Calculated properties

1. Al2 As1 Sb1 in C2: r2SCAN+rVV10 volume per atom 25.8 Å³ per atom
2. Ti2C in I41/amd, (101) surface: r²SCAN surface energy per unit area 2.31 J m⁻²
3. Ge1 Ni1 Zr4 in I422: PBEsol volume per atom 18.6 Å³ per atom
4. B2 Nb1 Ru1 in Pnma, V_Nb×, Nb-rich regime: r²SCAN ΔE_f 2.95 eV
5. Bi1 Cl1 O3 Se1 in Pnma: r2SCAN+rVV10 volume per atom 17.0 Å³ per atom; vs experimental value: Bi1 Cl1 O3 Se1 (Pna21): volume = 18.27 Å³/atom (diffraction)
6. Re4TcC3 in P63/mmc: r²SCAN magnetization M 0.00 Bohr magnetons per atom
7. Ge1 Hf2 O8 Si1 in P1̄: r²SCAN ΔH_f -3.10 eV/atom
8. Nb2 S6 Ti1(0001) slab in P6₃/mcm: r2SCAN+rVV10 surface energy per unit area 0.19 J m⁻²
9. zinc-blende SnGe, dilute As dopant: r²SCAN arsenic heat of solution 0.24 eV, solution energy of As referenced to its chemical potential at saturation 0.39 eV, V(cell with one As solute) − V(pristine cell) 9.2 Å^3, change in heat of solution ΔH_sol on going from the elemental reference to saturation 0.15 eV
10. Bi1 Sb2 Te3 in P3̄m1: r2SCAN+rVV10 crystallographic density D_x 6.95 g cm⁻³, ΔE vs. competing phases 7 meV per atom, atomization energy per atom 2.77 eV/atom, density of states at the Fermi level 0.01 per eV per atom
11. KSc2AsS2 in P63/mmc: r2SCAN+rVV10 calculated minimum direct band gap 1.54 eV
12. sudburyite (PdSb) in P6₃/mmc: r²SCAN volume per atom 20.6 Å³ per atom; vs experimental value: volume = 20.10 Å³/atom (diffraction)
13. Ga1 Ir5 Ta4 in P2/m: r²SCAN (remark: with spin-orbit coupling) ΔE vs. competing phases 75 meV per atom
14. KLi2AgP2O7 in C2/c: r2SCAN+rVV10 ΔH_f -2.27 eV/atom
15. Al5 Cu1 Ti2 in P4/mmm: r²SCAN bulk elastic modulus 122 GPa
16. Ga1 In2 N2 Zr4 in P3m1: r²SCAN modulus of rigidity (G) 71 GPa, Young's modulus 180 GPa
17. grossular (Ca₃Al₂Si₃O₁₂), ion: Mn4+: r2SCAN+U, scaled to measurement r2SCAN+U ²E → ⁴A₂ transition energy of Mn⁴⁺ 1.81 eV
18. Mg6 O8 Pd1 in Fm3̄m: r²SCAN calculated minimum direct band gap 2.57 eV
19. B2 Eu1 O4(111) slab in P2₁/c: r²SCAN surface energy per unit area 0.67 J m⁻²
20. Ca3 Fe2 O12 Te2 in I4₁/acd: r²SCAN volume per atom 13.2 Å³ per atom
21. Be1 N2 Si1 in Pbam: r²SCAN calculated E_g 5.67 eV
22. S7 Sc2 Si2 in C2: r²SCAN volume per atom 22.1 Å³ per atom
23. Pr2 Ru2 Tm3 in C2/c: r²SCAN (remark: 4f moments left out) magnetization M 0.00 Bohr magnetons per atom
24. Li3NbO4 in Pnma: r²SCAN modulus of rigidity (G) 30 GPa, Young's modulus 77 GPa
25. Ba1 O6 Rh1 Sr1 Ta1 in F4̄3m: r²SCAN bulk elastic modulus 184 GPa
26. Ge2 Hf2 P1 S1(001) slab in P4/nmm: the study of adsorption in HSE06 (starting from r2SCAN's structures) HSE06 ΔE_ads(H) 0.91 eV, adsorption energy E_ads of CO calculated with the HSE06 hybrid functional -0.44 eV, HSE06 adsorption energy difference E_ads(H) − E_ads(CO) 1.35 eV
27. Pb7PdAl16Se16S16 in P2: HSEsol volume per atom 23.8 Å³ per atom
28. B-Nb₂O₅: DD-RSH-CAM with spin-orbit coupling calculated E_g 4.78 eV; vs experimental value: Nb2O5 (phase not stated): band gap = 3.48 eV
29. Ca1 Mg1 S2 in R3̄m: r2SCAN+rVV10 modulus of rigidity (G) 47 GPa, Young's modulus 115 GPa
30. Be1 K1 Sb1 in P4/nmm: r2SCAN+rVV10 ΔH_f -0.28 eV/atom
31. Sr8MgAl3Nb4O24 in Pm-3m: r²SCAN ΔH_f -3.20 eV/atom
32. Ni4 Ta1 Zn1 in F4̄3m: r²SCAN bulk elastic modulus 222 GPa